Computed values

Formula; Space group; System; observed; Theory; Mean atomic volume [Å3/atom]
cubic TaKO3; #221; at p = 6 GPa; TaKO3 (Pm-3m) at ambient pressure: volume = 12.69 Å³/atom (298 K, diffraction); PET-OMAD-S (machine-learned potential); 12.3
sphalerite ZnSe; -; +3% equibiaxial strain in (110); unstrained ZnSe (F-43m): volume = 22.55 Å³/atom (diffraction); Stillinger-Weber (force field); 23.5
cubic CdSe; #216; -; CdSe (P63mc): volume = 28.05 Å³/atom (diffraction); WC; 27.9
Au5Ag; R32; -; -; optB86b-vdW; 17.5
trigonal Zn2HgS3; #156; -; -; DFT-PBEsol; 21.2
B2 AgSc; #221; at p = 2.5 GPa; AgSc (Pm-3m) at ambient pressure: volume = 19.86 Å³/atom (diffraction); PET-MAD-S 1.6 (machine-learned potential); 19.4
cubic Mo2TaNb; #225; -; -; DFT-PBE; 16.9
tetragonal Al5NbTaTi; #123; -; -; optB86b-vdW; 16.2